tetragonal Nb₄Fe₂NiPtSn₄ (I-4, No. 82) was studied in PBEsol, where its V/N equals 17.9 Å3/atom.
orthorhombic BaSrPb₄O₆ (Amm2, No. 38) was studied in SevenNet-l3i5 (machine-learned potential), where its V/N equals 22.4 Å3/atom.
Within HSE06, orthorhombic Cs₄Au₂AsP (Amm2, No. 38) is found to have a V/N of 36.7 Å3/atom.
Measurements on C8H10N2O6 (P1) at ambient pressure find a volume of 9.63 Å³/atom (293 K, diffraction). Within HSE06+D3, C8H10N2O6 (P1) (at 4.5 GPa) is found to have a V/N of 7.6 Å3/atom.
triclinic C₃H₅NTe₂ (P-1, No. 2) (2 GPa) was studied in rVV10, where its V/N equals 13.2 Å3/atom.
Within r2SCAN+rVV10, rhombohedral Pd₂NiSn₄ (R-3m, No. 166) is found to have a V/N of 20.0 Å3/atom.
tetragonal Cs₂NiBrCl₅ (I4mm, No. 107) was studied in PET-OMat-S (machine-learned potential), where its V/N equals 32.2 Å3/atom.
monoclinic Pb₆S₅Se (C2/m, No. 12) (+1.6% [100] uniaxial strain) was studied in HSE06, where its V/N equals 27.2 Å3/atom.
In the lab, C22H18B2 (P21/c) at ambient pressure shows a volume of 9.31 Å³/atom (108 K, diffraction). Within r2SCAN+D3(BJ), C22H18B2 (P21/c) (at 4 GPa) is found to have a V/N of 7.6 Å3/atom.
monoclinic AgBa₂Fe₂N₃ (Cc, No. 9) was studied in PBEsol, where its V/N equals 16.8 Å3/atom.
half-Heusler TiNiPb was studied in PET-OMat-S+D3(BJ) (machine-learned potential), where its V/N equals 17.7 Å3/atom.
When unstrained KTaO3 (Pm-3m) is measured, the volume is 12.69 Å³/atom (298 K, diffraction). cubic KTaO₃ (Pm-3m, No. 221) (biaxially strained by -1% in the (110) plane) was studied in r2SCAN, where its V/N equals 12.6 Å3/atom.
Within LDA, Mn2CoSn (F-43m) (at 15 GPa) is found to have a V/N of 11.7 Å3/atom.
Cs2PbHgCl6 (P4/mmm) (P4/mmm order with 33% unlike pairs) was studied in r2SCAN, where its V/N equals 33.5 Å3/atom.
orthorhombic Be₂PN₃ (Cmc2₁, No. 36) was studied in HSE06, where its V/N equals 7.7 Å3/atom.
Within PBEsol, rhombohedral Sc₄CoAg₂Ga (R-3m, No. 166) is found to have a V/N of 17.9 Å3/atom.
Within MS2, pyrite-type GeN2 (Pa-3) (+1% biaxial strain in the (001) plane) is found to have a V/N of 8.8 Å3/atom.
orthorhombic Mn₂Ni₄PtPd (Pmmm, No. 47) (biaxially strained by +1.5% in the (001) plane) was studied in r2SCAN, where its V/N equals 12.7 Å3/atom.
orthorhombic Nb₂PtPd₃ (Pmm2, No. 25) was studied in PBEsol, where its V/N equals 15.3 Å3/atom.
CuAu-ordered InGaP₂ (biaxially strained by -1.2% in the (001) plane) was studied in CHGNet 0.3.0 (machine-learned potential), where its V/N equals 22.9 Å3/atom.
TaNb2WSe8 (Imm2) was studied in rev-vdW-DF2, where its V/N equals 21.3 Å3/atom.
Within PBEsol, monoclinic Cu₂GeO₃ (Cm, No. 8) is found to have a V/N of 11.3 Å3/atom.
Fr2AsOF5 (I4mm) (at 3 GPa) was studied in r2SCAN, where its V/N equals 19.4 Å3/atom.
Within MACE-MPA-0 (machine-learned potential), tetragonal Zr₄NO (I4₁md, No. 109) (-2% [001] uniaxial strain) is found to have a V/N of 16.2 Å3/atom.
tetragonal CaTiPt₆ (P4/mmm, No. 123) was studied in PET-OMat-S (machine-learned potential), where its V/N equals 16.2 Å3/atom.
triclinic P₄SeO₇ (P-1, No. 2) was studied in r2SCAN+D3(BJ), where its V/N equals 15.4 Å3/atom.
Within r2SCAN, cubic Pd₃In (Pm-3m, No. 221) (biaxially strained by +1.2% in the (110) plane) is found to have a V/N of 16.3 Å3/atom.
Experimentally, Na2O (Fm-3m) has a volume of 14.25 Å³/atom (diffraction). Within HSE06, Na2O (R-3m) is found to have a V/N of 17.3 Å3/atom.
Within MACE-MPA-0 (machine-learned potential), PuB12 (Fm-3m) (+2% uniaxial strain along [001]) is found to have a V/N of 8.1 Å3/atom.
Within LDA, B2 IrAl (Pm-3m, No. 221) (biaxially strained by +0.75% in the (111) plane) is found to have a V/N of 13.2 Å3/atom.
Within LDA, rhombohedral In₄NPSb₂ (R3m, No. 160) (biaxially strained by -1.5% in the (0001) plane) is found to have a V/N of 26.1 Å3/atom.
monoclinic Bi₂TaAsO₈ (P2/c, No. 13) was studied in r2SCAN, where its V/N equals 15.0 Å3/atom.